DFT results

| Formula | Space group | Case | Method | Remark | Result | lab value |
|---|---|---|---|---|---|---|
| SrCaVO4 | I4mm, no. 107 | - | PBE+U | - | D(E) averaged from about 0.2 eV below to about 0.2 eV above EF 0.229 states/eV per atom; near-EF spin polarization 100 %; largest local magnetic moment (spin contribution) 1.060 Bohr magnetons | - |
| Bi4Se3Te3 | Pm, no. 6 | +1.5% (001) biaxial strain, out-of-plane dimension fixed | PBE+D3(BJ) | - | E_strain 3.581 meV per atom; avg. in-plane stress (+ = tension) 1.192 GPa | - |
| IrCo4Ni2 | Cm, no. 8 | - | PET-OMat-S (machine-learned potential) | without LO-TO splitting | highest optical phonon frequency at Γ 257 1/cm | - |
| LiBiTiSnO6 | R3 | +2.25% uniaxial strain along [11-20] | r²SCAN | - | cell parameter along the c axis 27.73 Å; mass per unit volume 6.534 g/cc; mean distance to the closest neighbouring atom 1.986 Å; minimum first-shell distance around Li 2.062 Å; distance from Li to its farthest first-shell neighbor 2.845 Å; mean strain normal to the load axis -0.226 % | - |
| TaMo3S8 | P-6m2, no. 187 | - | GFN1-xTB (tight binding) | without LO-TO splitting | highest optical phonon frequency at Γ 407 1/cm | - |
| Ge4SSe7 | - | 2D form | r²SCAN | doubtful | D(E) averaged from about 0.2 eV below to about 0.2 eV above EF 0.102 states/eV per atom | - |
| GaAlP2 | R3m | +3.6% biaxial strain in the (0001) plane | GGA-PBEsol | - | volume 21 A^3/atom | - |
| WMoTe4 | - | 2D form, biaxial strain ε∥ = -1.6% | DFT-LDA | - | ionization potential (IP) 5.0 eV | - |
| Mo5Ge3 | P63/mcm, no. 193 | - | r²SCAN | - | D(E) averaged from about 0.4 eV below to about 0.4 eV above EF 0.809 states/eV per atom | - |
| smithsonite (ZnCO3) | R-3c | +2.25% biaxial strain in the (0001) plane | GGA-PBEsol | - | volume 10 A^3/atom | unstrained ZnCO3 (R-3c): volume 9.39 Å³/atom (diffraction) |
| Hf4In2BO | P-3m1, no. 164 | - | PET-OMat-S (machine-learned potential) | - | lowest optical phonon frequency at Γ (imaginary shown as negative) 41.40 1/cm | - |
| Ti3AlN4 | R-3m | - | MACE-MPA-0 (machine-learned potential) | - | bulk modulus K 237 GPa | - |
| NbC | Fm-3m, no. 225 | constrained to the ZrC lattice | GGA-PBEsol | without LO-TO splitting | highest optical phonon frequency at Γ 384 1/cm | unstrained NbC (Fm-3m): zone-centre TO phonon 17 THz (zone-centre optical mode, TO and LO not distinguished) |
| ZrTa2TiSi4 | Pmm2, no. 25 | - | LAK | - | D(E) averaged from about 0.2 eV below to about 0.2 eV above EF 0.429 states/eV per atom | - |
| Ir2Ni2SiGe | P3m1, no. 156 | - | PET-OMat-S (machine-learned potential) | - | lowest optical phonon frequency at Γ (imaginary shown as negative) 75.80 1/cm | - |
| La2ScLuO6 | P3m1, no. 156 | - | vdW-DF2 | - | calculated Eg^dir 3.493 eV | - |